rSCAN run on CrMoC2 (space group R-3m) finished: volume = 9.7 Å³ per atom
DFT-LDA run on PdNiGe2 (space group P21/m) finished: volume = 14.3 Å³ per atom
DFT (PBE) run on TaW2Cr2 (space group I4/mmm) finished: volume = 14.8 Å³ per atom
DFT-LDA run on AlIn3Sb4 (space group Cm) finished: volume = 32.3 Å³ per atom
GFN1-xTB (tight binding) run on ordered InP0.75As0.25 (space group Amm2), uniaxial [001] strain of -2% finished: volume = 26.8 Å³ per atom
DFT (PBE) run on cubic perovskite PbSnO3 (space group Pm-3m) finished: volume = 14.3 Å³ per atom [experiment: PbSnO3 (Fd-3m): volume = 15.39 Å³/atom (diffraction)]
rigid-ion Morse (force field) run on perovskite BaSnO3, uniaxial [111] strain of +0.5% finished: volume = 14.1 Å³ per atom [experiment: unstrained BaSnO3 (Pm-3m): volume = 13.87 Å³/atom (diffraction)]
DFT (r2SCAN) run on D023 ZrAl3 (space group I4/mmm) finished: volume = 17.2 Å³ per atom [experiment: volume = 17.28 Å³/atom (diffraction)]
PET-OMat-S (machine-learned potential) run on Cd5Hg3Te8 (space group Pm), Pm order with 33% unlike pairs finished: volume = 36.6 Å³ per atom
CHGNet 0.3.0 (machine-learned potential) run on orthorhombic tridymite (SiO2) (space group C2221), uniaxial [010] strain of +4.5% finished: volume = 16.3 Å³ per atom [experiment: unstrained SiO2 (C2221): volume = 15.08 Å³/atom (diffraction)]
GFN1-xTB (tight binding) run on GeSi3C3Sn (space group P3m1), under 12 GPa finished: volume = 13.1 Å³ per atom
MACE-MPA-0 (machine-learned potential) run on tetragonal CaO2 finished: volume = 12.8 Å³ per atom
DFT (PBE) run on Hf2TiNbSi4 (space group Pmmm) finished: volume = 16.5 Å³ per atom
DFT (r2SCAN) run on ordered Hf0.8Zr0.2N (space group I4/mmm), +1% equibiaxial strain in (001) finished: volume = 11.8 Å³ per atom
PET-OMat-S (machine-learned potential) run on MgMn6Ga3As3 (space group P-6m2) finished: volume = 14.3 Å³ per atom
CHGNet 0.3.0 (machine-learned potential) run on CdHgZnTe3 (space group Imm2) finished: volume = 34.2 Å³ per atom